GGA-PBEsol gives rhombohedral Ga2Al3N5 [R3m, No. 160] a bulk modulus B_0 of 197 GPa.

r²SCAN predicts that ZnIn2GeO6 [R3] has a hole effective mass (harmonic mean over directions) of 1.924 m_e.

HISS predicts that cubic V6RhGa [Pm-3, No. 200] has a theoretical bandgap of 0.00 eV.

HSE gives orthorhombic TaNbGe [Fmmm, No. 69] a theoretical bandgap of 0.00 eV.

r²SCAN predicts that BaIrGe [P4/nmm] (-3% biaxial strain in the (001) plane) has a DOS near E_F (about ±0.2 eV) of 0.601 states/eV per atom, an energy relative to the unstrained structure of 20.65 meV/atom and an average in-plane normal stress (+ tensile, − compressive) of -3.775 GPa.

GGA-PBEsol gives hexagonal Nb4SiGeC2 [P-6m2, No. 187] an E_form of -0.64 eV atom⁻¹.

When TaV2 (Fd-3m) is measured, the volume is 15.29 Å³/atom (diffraction). HISS gives TaV2 Laves phase [Fd-3m, No. 227] a volume per atom of 14.6 Å^3/atom.

r²SCAN gives hexagonal InGaYP3 [P63mc, No. 186] (remark: doubtful) an average high-frequency dielectric constant of 9.072 and a long-wavelength index of refraction (isotropic average) of 3.012.

PBEsol+SOC predicts that cubic Co7Au [Fm-3m, No. 225] has a DOS near E_F (about ±0.2 eV) of 1.319 states/eV per atom, a largest on-site spin moment of 1.686 Bohr magnetons and a largest single-atom μ_orb (magnitude) of 0.078 Bohr magnetons.

HSE gives hexagonal rhodium monoboride a theoretical bandgap of 0.00 eV.

HISS predicts that tetragonal LaIn2HgSi [I4mm, No. 107] has a DOS near E_F (about ±0.2 eV) of 0.312 states/eV per atom.

r2SCAN+rVV10 predicts that monoclinic HfWMo2Te8 [C2, No. 5] has an E_form of -0.31 eV atom⁻¹.

GGA-PBEsol gives trigonal PtIr2 [P-3m1, No. 164] a C13 of 213.6 GPa, a C33 of 608.1 GPa, a C44 of 157.0 GPa, a Poisson's ratio from the Hill-averaged bulk and shear moduli of 0.290, a longitudinal sound speed in the polycrystalline material of 5.100 km s⁻¹ and a v_t (polycrystal) of 2.772 km s⁻¹.

MACE-MPA-0+D3(BJ) (machine-learned potential) gives SrCa2TeO6 [R-3] a C44 of 53.30 GPa, a Poisson's ratio from the Hill-averaged bulk and shear moduli of 0.275, a longitudinal sound speed in the polycrystalline material of 6.324 km s⁻¹, a v_t (polycrystal) of 3.524 km s⁻¹ and an elastic Debye temperature θ_D of 480.5 K.

EV93 gives monoclinic RbLiTl2BrCl3 [Pm, No. 6] (remark: doubtful) a hole effective mass (harmonic mean over directions) of 1.907 m_e.

r²SCAN predicts that NbCo2Cu [Fm-3m] (+0.75% biaxial strain in the (001) plane) has a DOS near E_F (about ±0.2 eV) of 0.338 states/eV per atom, a Fermi velocity averaged over the Fermi surface of 3.395 10⁵ m/s, an energy relative to the unstrained structure of 0.593 meV/atom and an average in-plane normal stress (+ tensile, − compressive) of 1.165 GPa.